First-principles data

Ca2Hf7O16 in No. 148 | HSE06 | theoretical energy band gap 5.98 eV
Mg5SiSb2 in No. 119 | HSE06 | theoretical energy band gap 1.23 eV
BiCo2GaO5 in P1 | r2SCAN+U+rVV10 | theoretical energy band gap 0.38 eV
Na19Sm13Bi8O40 in No. 1 | HSE06 (remark: 4f levels left out) | theoretical energy band gap 1.49 eV
Mn2CuGa in No. 139 | r2SCAN | theoretical energy band gap 0.00 eV
CsBaBi in No. 62, start: r²SCAN | GW (G₀W₀@r2SCAN) | theoretical energy band gap 1.74 eV
CsLi3Ti2F12 in P312, start: r²SCAN | GW (G₀W₀@r2SCAN) | theoretical energy band gap 10.16 eV
Mn3CoSb5 in P63/mmc | r2SCAN+rVV10 | theoretical energy band gap 0.00 eV
LaF3 in P63/mmc | DD-RSH-CAM with spin-orbit coupling | theoretical energy band gap 12.60 eV; vs measured: LaF3 (P-3c1): band gap = 10.0 eV (approximate)
MgZn3S4 in R-3m | HSE06 | theoretical energy band gap 1.37 eV; vs measured: Zn0.75Mg0.25S (alloy, P63mc): band gap = 3.95 eV (film, 300 K, optical transmission)
anti-CdCl2-type Cs2O in R-3m | HSE06 | theoretical energy band gap 1.93 eV; vs measured: band gap = 2.0 eV
BeNiCr2O5 in Pbam | r2SCAN | theoretical energy band gap 1.96 eV
NaNiO2 in Pna21 | HSE06 | theoretical energy band gap 3.37 eV
calcium scandium oxide in No. 12 | HSE06 | theoretical energy band gap 3.31 eV
magnesium difluoride in No. 60 | HSE06 | theoretical energy band gap 9.66 eV; vs measured: MgF2 (P42/mnm): band gap = 12.4 eV (reflectance)
Ni4SnAs3 in No. 63 | r2SCAN | theoretical energy band gap 0.00 eV
CaBe2N2 in No. 140 | HSE06 | theoretical energy band gap 3.68 eV
Be4Ge5As6Te in No. 216 | HSEsol | theoretical energy band gap 0.87 eV
Hf4PtSi5 in Pmmm, no spin | r2SCAN | theoretical energy band gap 0.00 eV
La3YO6 in No. 12 | r2SCAN | theoretical energy band gap 4.20 eV
Nb9VO25 in P-1 | HSE06 | theoretical energy band gap 3.57 eV
Ba3LaRu2O9 in No. 194 | HSE06 | theoretical energy band gap 1.66 eV
chlorocyanogen in No. 59 | HSE06+D3 | theoretical energy band gap 7.39 eV
FeInO2F2 in I41md | HSE06 | theoretical energy band gap 3.58 eV